Calculated properties

compound & space group & case & method & remark & result & lab value \\
\hline
C₁₂H₈AgN₅O₃ & C2, #5 & - & HSE06+D3(BJ) & - & calculated smallest direct gap 3.150 eV; hole mass (harmonic mean over directions) 4.125 m_e & - \\
HfZrMo4O16 & C2 & +1% biaxial strain in the (001) plane, other dimensions held & GW (G0W0@r2SCAN) & - & calculated smallest direct gap 4.661 eV; median energy of the optical transitions 8.583 eV & - \\
CSe₂ & Cmce, #64 & - & r2SCAN+D3(BJ) & - & calculated smallest direct gap 2.349 eV & - \\
Lu₆O₆SeS₂ & P3̄1m, #162 & - & DFT-PBEsol & - & calculated smallest direct gap 2.633 eV & - \\
Zr₃SSe₂Te₃ & P3m1, #156 & - & DFT-HSE06 & doubtful & calculated smallest direct gap 0.942 eV & - \\
Ca₄As₂HBr & R3̄m, #166 & - & PBEsol+D3 & - & calculated smallest direct gap 1.776 eV & - \\
KTaN2 & Fd-3m & - & DFT-r2SCAN & - & calculated smallest direct gap 1.889 eV & KTaN2 (Pbca): band gap 2.5 eV (powder, diffuse reflectance) \\
C₅H₅FIN & P2₁/m, #11 & - & HSE06+D3 & - & calculated smallest direct gap 3.056 eV & - \\
AgF & - & two-dimensional (2D) nanosheet, ε_biax = +1% in plane & DFT-HSE06 & - & calculated smallest direct gap 3.291 eV & - \\
C₄H₁₂F₄O₂Te₂Pb₂ & P1̄, #2 & external pressure of 4.5 GPa & LC-ωPBE & - & calculated smallest direct gap 9.426 eV & - \\
Pb₅CdSeTe₅ & P3m1, #156 & (0001) biaxial strain, ε = -0.8% & DFT-HSE06 & - & calculated smallest direct gap 1.222 eV; hole mass (harmonic mean over directions) 0.218 m_e; energy relative to the unstrained cell 0.919 meV/atom; mean in-plane stress, positive in tension -0.537 GPa & - \\
SnSiO₄ & Cmmm, #65 & - & mBJ & - & calculated smallest direct gap 3.797 eV & - \\
La₂WO₆ & C2/m, #12 & - & M06 & - & calculated smallest direct gap 3.952 eV & - \\
ZnTe & P6₄22, #181 & - & PBE0 & - & calculated smallest direct gap 1.925 eV & ZnTe (F-43m): band gap 2.26 eV (298 K) \\
ScIn₃N₄ & Pm3̄m, #221 & - & DFT-HSE06 & - & calculated smallest direct gap 1.783 eV & - \\
SrHfF₆ & R3̄, #148 & - & r2SCANh & - & calculated smallest direct gap 9.069 eV & - \\
InSbF6 & C2/m & -1.5% uniaxial strain along [100] & DFT-HSE06 & - & calculated smallest direct gap 4.801 eV; hole mass (harmonic mean over directions) 1.052 m_e; energy relative to the unstrained cell 0.345 meV/atom; uniaxial stress, positive in tension -0.337 GPa & - \\
C6H16O4P2 & P-1 & at 8 GPa & optPBE-vdW & - & calculated smallest direct gap 4.265 eV & - \\
LiYBr4 & P2/m & +2% uniaxial strain along [010] & HSEsol & - & calculated smallest direct gap 4.275 eV & - \\
BTe & Fmm2, #42 & [010], [100] shear strain component = +2.25% & TASK & - & calculated smallest direct gap 3.011 eV & - \\
In₇GaTe₃Se₅ & P3m1, #156 & (0001) biaxial strain, ε = +3% & TASK & - & calculated smallest direct gap 0.445 eV & - \\
In₇NP₆ & I4̄m2, #119 & - & DFT-HSE06 & - & calculated smallest direct gap 0.949 eV & - \\
CdSc2SnO6 & R3 & on the lattice of MgSc2SnO6 & GW (G0W0@r2SCAN) & - & calculated smallest direct gap 4.854 eV & - \\
C₂H₇NS & Cc, #9 & - & HSEsol & - & calculated smallest direct gap 4.819 eV & - \\